Formula; Symmetry; System; Theory; Remark; Result; expt.
monoclinic ordered In0.4Ga0.2Al0.4Sb; Cm; -; PBEsol; -; "mass per unit volume 5.125 g/cm^3; mean distance to the closest neighbouring atom 2.691 angstrom; lattice constant a 14.76 angstrom; unit cell dimension b 4.453 angstrom; c-axis lattice parameter 10.90 angstrom; conventional unit-cell parameter β 119.5 deg"; -
tetragonal RuMnAl2; P4/mmm; -; PBEsol; -; atomic volume 13.0 Å3/atom; -
cubic double perovskite Sr2MnMoO6; -; -; LDA; -; total magnetic moment per atom 0.33 μ_B/atom; -
tetragonal ordered Hf0.25Zr0.5Ti0.25O2; P-42m; +1.5% biaxial strain in the (001) plane, other dimensions held; PET-OMat-S+D3(BJ) (machine-learned potential); -; "strain energy 7.429 meV/atom; average of the two in-plane principal stresses (tension taken as positive) 7.011 GPa"; -
CsPbI3; Pm-3m; on the lattice of CsPbBr3; LDA (VWN); -; directional harmonic mean hole mass ⟨1/mh*⟩⁻¹ 0.035 m_0; -
akimotoite (magnesium metasilicate); -; -1% uniaxial strain along [0001]; r²SCAN+rVV10; without LO-TO splitting; top zone-centre optical mode 810 cm-1; unstrained MgSiO3 (R-3): highest zone-centre phonon 802 cm⁻¹ (powder, 293 K, Raman spectroscopy)
cubic silver(I) oxide; -; -2.4% biaxial strain in the (001) plane; PBE+D3(BJ); -; "strain energy 0.131 meV/atom; average of the two in-plane principal stresses (tension taken as positive) -0.074 GPa"; -
orthorhombic ordered Ge0.0625Si0.9375; Amm2; +1.5% biaxial strain in the (010) plane; GFN1-xTB (tight binding); -; atomic volume 22.6 Å3/atom; -
rhombohedral ordered Sn0.8Ge0.2Se0.2Te0.8; R3m; -1.2% biaxial strain in the (0001) plane; PBEsol; -; "lattice constant a 4.286 angstrom; c-axis lattice parameter 54.37 angstrom; mass per unit volume 6.549 g/cm^3; mean distance to the closest neighbouring atom 2.977 angstrom; shortest Ge–X distance (X in the first shell) 2.895 angstrom; maximum distance from Ge to its first-shell neighbors 2.960 angstrom"; -
orthorhombic Ni3Cu3Sn2; Pmm2; -0.5% biaxial strain in the (001) plane; PBE; -; "lattice constant a 4.287 angstrom; unit cell dimension b 5.402 angstrom; c-axis lattice parameter 4.711 angstrom; mass per unit volume 9.196 g/cm^3; mean distance to the closest neighbouring atom 2.607 angstrom; shortest Cu–X distance (X in the first shell) 2.551 angstrom"; -
tetragonal SnZnO2; P4mm; -; optB88-vdW; -; E_f -1.31 eV/atom; -
tetragonal In2SbBi; P4mm; at 3 GPa; LDA; doubtful; "DOS(EF) 0.325 states/eV per atom; average electron speed at the Fermi level 6.986 10⁵ m/s"; -
PbSi4C5; I-4; -; PET-OMat-S (machine-learned potential); -; atomic volume 11.8 Å3/atom; -
hexagonal LuRu3B2; P6/mmm; +3% biaxial strain in the (0001) plane, other dimensions held; LDA; -; near-Fermi-level density of states (DOS, window half-width ≈ 0.2 eV) 0.682 states/eV per atom; -
triclinic ordered Ge0.5Sn0.5Si2N4; P1; -2.4% uniaxial strain along [100]; GFN1-xTB (tight binding); -; atomic volume 11.0 Å3/atom; -
rhombohedral silver bismuth disulfide; R-3m; started as P-3m1; PET-OMat-S (machine-learned potential); -; total-energy difference E − E_R-3m 0.00 meV/atom; -